DFT results

In experiments on unstrained BiInO3 (Pna21), the volume is 13.99 Å³/atom (diffraction). DFT-PBEsol predicts that BiInO3 (Pna2_1) (uniaxial [010] strain of +0.8%) has a mean atomic volume of 14.0 Å³/atom.
MACE-MPA-0 (machine-learned potential) predicts that CsRbNaYCl6 (F-43m) (biaxially strained by -2.4% in the (001) plane) has an elastic strain energy of 5.519 meV atom⁻¹ and a mean in-plane stress (negative in compression) of -1.220 GPa.
TM gives IrRh6Zn (P4/mmm) (remark: doubtful: the average over energy may be far from the value at the Fermi level itself, and can even change the other way) an electronic density of states near the Fermi level (within about 0.2 eV) of 0.950 states/eV per atom.
PET-OMat-S (machine-learned potential) gives In3Ga4PAs6 (R3m) a bulk modulus B of 54 GPa.